Crystal, Symmetry, System, measured, Functional, Remark, Computed lowest direct band-gap energy E_dir [eV]
NaRb2SbCl6, Fm-3m, -, -, HSEsol, -, 4.029
ordered Mg0.5Cd0.5S0.5Se0.5, R3m, keeping the MgPbSSe lattice, -, HSE06@PBE, -, 1.487
α-SnSe, Pnma, +2.25% shear strain between [001] and [100], "unstrained SnSe (orthorhombic layered Pmcn, Pnma): smallest direct gap 1.05 eV (300 K, polarised white-light reflection/transmission)", DFT-HSE06, -, 1.145
InAl5Te3Se3, -, "2D form, biaxial in-plane strain ε = +4%", -, GLLB-SC, -, 2.568
Ag5FBr4, I4/mmm, -, -, DFT-r2SCAN, -, 1.509
ordered Cd0.5Zn0.5O, P-4m2, +1.5% uniaxial deformation along [100], -, TPSS, doubtful: the gap is so narrow that the bands may be crossed or inverted, 0.021
AlGaO3, Cm, -1.6% (001) biaxial strain, "AlGaO3 (alloy, R-3c): band gap 6.45 eV (film, XPS energy-loss onset)", vdW-DF-C09, -, 3.162
Zr3SrO6, R32, under an applied pressure of 15 GPa, -, DFT-HSE06, "doubtful: the step to a band edge, which was taken from another method's bands, may not hold here", 0.594
SnTi2Ba3O9, Cmmm, +1.12% [010]/[100] shear strain, -, DFT-r2SCAN, -, 2.761
ordered BaHf0.25Zr0.75O3, Im-3m, +1% (001) biaxial strain, -, HSE06@PBE, -, 5.137
AlAgS2, P3m1, -, "AlAgS2 (I-42d): band gap 3.13 eV (single crystal, room-temperature gap)", PBE0@PBE, -, 3.707
SnCaO3, R-3, under an applied pressure of 3 GPa, -, HSE06@PBE, -, 5.216